Calculations on PtCo (Pm-3m) with GGA-PBEsol yield a magnetic moment per atom of 1.16 Bohr magnetons per atom. When PtCo (P4/mmm) is measured, the saturation moment per atom is 1.2 μB (magnetization).

Calculations on VSnGe2 (P-4m2) with DFT-LDA yield a magnetic moment per atom of 0.19 Bohr magnetons per atom.